First-principles data

With r²SCAN+U, we obtain for CaV3O6 (#137) a magnetisation of 0.56 T and a spin polarisation at Fermi level of 100 %.

With r²SCAN+U, we obtain for NaUBrCl4 (#12) a magnetisation of 0.092 T.

With r²SCAN, we obtain for Ni2Rh4IrPt2 (#12) a magnetisation of 0.44 T and a spin polarisation at Fermi level of -6 %.

Calculations on Sr3CrAs3 (#64) with r²SCAN+rVV10 yield a magnetisation of 0.18 T.

Calculations on antiperovskite Ce3InC with r²SCAN yield a magnetisation of 0.23 T and a spin polarisation at Fermi level of 53 %.

With r²SCAN, we obtain for Eu6Mg7H26 (C2/m) a magnetisation of 1.11 T.

Calculations on SrFeO3 (C2/m) with r²SCAN+U yield a magnetisation of 0.066 T and a spin polarisation at Fermi level of 98 %. Experimentally, SrFeO3 (Pm-3m) has a saturation moment per atom of 0.7 μB (in a saturating field, 4 K, pulsed-field magnetization along [111]).

With r²SCAN, we obtain for Li2CuMgF6 (#1) a magnetisation of 0.12 T.

With r²SCAN, we obtain for Ca3MnN4 (Pmn21) a magnetisation of 0.094 T and a spin polarisation at Fermi level of 100 %.

With r²SCAN+U+rVV10, we obtain for InCrBr2Cl (#123) a magnetisation of 0.35 T and a spin polarisation at Fermi level of 100 %.

With r²SCAN+U, we obtain for Li4Fe3V3W2O16 (#1) a magnetisation of 0.040 T.

Calculations on Ba3EuRu2O9 (#194) with r²SCAN yield a magnetisation of 0.13 T and a spin polarisation at Fermi level of -2 %.

Calculations on La5PtCu2 (I4/mcm) with r²SCAN yield a magnetisation of 0.10 T and a spin polarisation at Fermi level of 9 %.

Calculations on TlPuTe2 (#166) with r²SCAN+rVV10 yield a magnetisation of 0.41 T.

With r²SCAN, we obtain for Cu3AmTe3 (#148) a magnetisation of 0.42 T and a spin polarisation at Fermi level of 62 %.

With r²SCAN+rVV10, we obtain for Tl3Mn2ScTe6 (C2/m) a magnetisation of 0.28 T and a spin polarisation at Fermi level of 82 %.